First-principles data

rigid-ion Morse (force field) predicts that CoZnO₂ (P3m1, #156) (P3m1 chemical order, 17% hetero-pairs) has a V/N of 11.8 Å^3/atom. DFT-LDA predicts that NiAs-type NbS has a formation energy per atom of -1.26 eV/atom. GW (G₀W₀@PBE) predicts that ScInAl₂N₄ (Pm, #6) (+1.5% biaxial strain parallel to (100), zero out-of-plane strain) has a theoretical minimum direct band gap of 3.159 eV. GGA-PBEsol gives α-GeTe (R3m) a V/N of 26.2 Å^3/atom. Experiment gives GeTe (Fm-3m) a volume of 27.16 Å³/atom (diffraction). GGA-PBEsol gives an atomically thin sheet of Bi₂OTe₂ a theoretical minimum direct band gap of 0.710 eV. HSE06 hybrid DFT gives CsRbGe₂Cl₆ (Pm, #6) (-0.8% axial strain in the [100] direction) a theoretical band-gap energy of 4.65 eV. PET-MAD-S 1.6 (machine-learned potential) predicts that a sheet of Al2TeSe (remark: without LO-TO splitting) has a top zone-centre optical mode of 431 cm⁻¹. GGA-PBEsol predicts that ThGa (Pnma, #62) (-0.75% axial strain in the [001] direction) has a density of electronic states g(E) within roughly 0.4 eV on either side of the Fermi level of 0.883 states/eV per atom, an E(ε) − E(0) of 0.532 meV atom⁻¹ and a uniaxial stress (tension positive) of -0.930 GPa. SevenNet-0 (machine-learned potential) gives PbNaO₂ (P4/mmm, #123) a V/N of 14.2 Å^3/atom. CHGNet 0.3.0+D3(BJ) (machine-learned potential) gives Mg3Zn5O8 (Imm2) (-0.75% biaxial strain in the (010) plane) a V/N of 12.5 Å^3/atom. GGA-PBEsol predicts that Y₄Sc₃InN₈ (P2/m, #10) (-1% axial strain in the [001] direction) has a harmonic average of the effective mass of holes over crystal directions of 0.403 m_0, an E(ε) − E(0) of 1.378 meV atom⁻¹ and a uniaxial stress (tension positive) of -3.272 GPa. optB88-vdW gives Hf2S3Se (P3m1) a V/N of 23.1 Å^3/atom. GGA-PBE predicts that PbZnSe₂ (R3̄m, #166) has a density of electronic states g(E) within roughly 0.2 eV on either side of the Fermi level of 0.037 states/eV per atom. PBE+D3(BJ) gives VPtTe₄ (P2/m, #10) an a-axis length of 5.637 Å, a b-axis length of 3.838 Å, a unit-cell parameter c of 6.849 Å, a density ρ of 8.477 g/cm³, a mean nearest-neighbour distance of 2.694 Å and an angle between the a and c axes of the conventional cell of 90.74 °. GGA-PBE gives CuMoN₂ (P6₃/mmc, #194) (remark: doubtful: it includes the strain energy of another functional's geometry) a formation energy per atom of 0.12 eV/atom. GGA-PBE predicts that a sheet of PbSe (remark: doubtful) has an electron affinity χ of 2.75 eV. vdW-DF-C09 predicts that Pt₄Ge₃Si₃ (P6̄m2, #187) (remark: doubtful: it includes the strain energy of another functional's geometry) has a formation energy per atom of -0.38 eV/atom. GGA-PBE gives BaCu3O4 (Cmmm) a V/N of 15.5 Å^3/atom. As measured, it has a volume of 14.97 Å³/atom (diffraction). r2SCAN meta-GGA predicts that Cu₂ScAlO₄ (C2/m, #12) (fixed Cu₂InAlO₄ cell) has a theoretical band-gap energy of 2.06 eV. GGA-PBEsol gives Cr₅P₄I₄ (P3m1, #156) (+1% equibiaxial strain in (0001)) an a-axis length of 7.355 Å, a unit-cell parameter c of 5.822 Å, a density ρ of 5.428 g/cm³, a mean nearest-neighbour distance of 2.456 Å, a shortest Cr–X distance (X in the first shell) of 2.317 Å and a first-shell Cr bond distance (max.) of 2.753 Å. GGA-PBEsol gives BaPtZnGa (R3m, #160) a density ρ of 8.103 g/cm³, a mean nearest-neighbour distance of 2.740 Å, an a-axis length of 4.410 Å, a unit-cell parameter c of 17.06 Å and an average nearest-neighbor distance at the 11-coordinate Ba site of 3.482 Å. r2SCAN meta-GGA predicts that an atomically thin sheet of HfPtS₂Te₂ (remark: doubtful) has an electron affinity χ of 4.54 eV. MACE-MPA-0 (machine-learned potential) gives RbMg₄YAs₄ (P2/m, #10) a polycrystalline shear modulus in the Voigt-Reuss-Hill approximation of 30.45 GPa and a Hill Young's modulus EH of 75.63 GPa. GGA-PBE gives Hf₂PtNiGe₂ (P4̄m2, #115) (-1% equibiaxial strain in (001)) a softest optical mode frequency at q = 0 (negative if unstable) of 106.2 cm⁻¹. HSE06 hybrid DFT gives K₂TaNbO₆ (R3m, #160) (-0.75% equibiaxial strain in (0001)) a theoretical band-gap energy of 3.54 eV. Experiment gives unstrained KTa0.5Nb0.5O3 (alloy) a band gap of 3.6 eV. PET-OMat-S (machine-learned potential) gives β-HgS (F4̄3m, #216) a vL (polycrystal) of 3.128 km/s, an isotropic aggregate VS of 1.554 km/s and a Debye temperature ΘD from the average sound velocity of 173.2 K. Experiment gives HgS (cinnabar, P3121) a longitudinal speed of sound of 2.4 km/s and a transverse speed of sound of 1.27 km/s. Experiment gives HgS (phase not stated) a Debye temperature of 152 K (calorimetric, extrapolated to 0 K). GGA-PBE gives Ga₃AlO₆ (Cm, #8) (+3% shear deformation between [100] and [010]) (remark: doubtful) a harmonic average of the effective mass of holes over crystal directions of 3.402 m_0. PET-OMat-S (machine-learned potential) gives rock-salt LaSb (+1.5% biaxial strain parallel to (001), zero out-of-plane strain) an E(ε) − E(0) of 6.181 meV atom⁻¹ and an avg. in-plane stress (+ = tension) of 1.804 GPa. BLYP predicts that TiGeO₄ (F4̄3m, #216) (remark: without LO-TO splitting) has a top zone-centre optical mode of 970 cm⁻¹. GGA-PBEsol gives CrNbS4 (Cmmm) a V/N of 18.3 Å^3/atom. GGA-PBEsol predicts that MnNbSn₂ (P2₁, #4) has a net magnetization of 0.67 Bohr magnetons per atom. PBE+SOC gives HgSnMgO₃ (Pmm2, #25) (pressurized to 12 GPa) (remark: doubtful) a density of electronic states g(E) within roughly 0.4 eV on either side of the Fermi level of 0.095 states/eV per atom.